SrCu2Al2O6 (I4/mcm, No. 140) by PBEsol0 -> calculated bandgap 1.3 eV
In2Ga3As2Sb3 (Cm, No. 8) by PBEsol -> calculated density 5.598 g/cm3, average nearest-neighbour interatomic distance 2.582 Å, length of lattice vector a 14.21 Å, b 4.307 Å, unit-cell parameter c 10.60 Å, lattice parameter β (conventional cell) 119.2 degrees
MnFe2CoPt2 (P2/m, No. 10) by PBEsol -> density of electronic states g(E) within roughly 0.2 eV on either side of the Fermi level 0.929 states/eV per atom, spin polarization P close to the Fermi level -48.14 %, largest atomic spin magnetic moment 3.360 Bohr magnetons
Zr8CN7 (C2/m, No. 12), +3.6% uniaxial strain along [100] by optB88-vdW -> density of electronic states g(E) within roughly 0.4 eV on either side of the Fermi level 0.308 states/eV per atom
HfZrAs4 (Pmn21, No. 31), +1.5% biaxial strain in the (100) plane by rSCAN -> density of electronic states g(E) within roughly 0.4 eV on either side of the Fermi level 0.149 states/eV per atom
RuPdNi2Ge4 (Pm), -1.5% biaxial strain in the (001) plane by PBEsol -> distance from nickel to the furthest atom in its first coordination sphere 2.619 Å, ε_zz (z normal to the (001) plane) 1.672 %
MgFeTe2 (P-4m2, No. 115) by PBE (remark: not the ground state) -> DOS(E_F) 1.030 states/eV per atom, average Fermi velocity 0.675 10⁵ m/s, spin polarization P close to the Fermi level -88.79 %, largest atomic spin magnetic moment 3.098 Bohr magnetons
Sr3VO5 (I4/mcm) by PBE+U -> total magnetic moment per atom 0.0 μB/atom
CaSrHf2O6 (Pmm2) by PBE -> volume per atom 14 A^3/atom
HfSSe, sheet, +1.5% biaxial strain in its plane by LDA -> average nearest-neighbour interatomic distance 2.562 Å, thickness between the outermost atoms 2.945 Å, smallest first-neighbour distance of hafnium 2.517 Å, distance from hafnium to the furthest atom in its first coordination sphere 2.651 Å
stishovite (silica) by PBEsol -> calculated minimum direct energy gap 5.167 eV; vs expt.: optical gap = 8.75 eV (single crystal, 290 K, optical absorption threshold)
WZ aluminum arsenide by PBEsol -> total (electronic + ionic) dielectric constant 12; vs expt.: AlAs (F-43m): static permittivity = 10.06 (300 K)
HfTi5N6 (C2/m), +1.6% biaxial strain in the (010) plane by PBE -> density of electronic states g(E) within roughly 0.4 eV on either side of the Fermi level 0.408 states/eV per atom
Ge3N4 (germanium nitride) (I-43d, No. 220) by PBEsol (remark: without LO-TO splitting) -> highest optical phonon frequency at Γ 834 1/cm; vs expt.: Ge3N4 (Fd-3m): highest zone-centre phonon = 854 cm⁻¹ (polycrystal, Raman)
SnSi4C5 (R3m) by LAK (remark: doubtful: it includes the strain energy of another functional's geometry) -> formation energy from the elements 0.0 eV/atom
Pt (platinum) (Fm-3m, No. 225) by WC -> density of electronic states g(E) within roughly 0.2 eV on either side of the Fermi level 1.803 states/eV per atom, average Fermi velocity 4.335 10⁵ m/s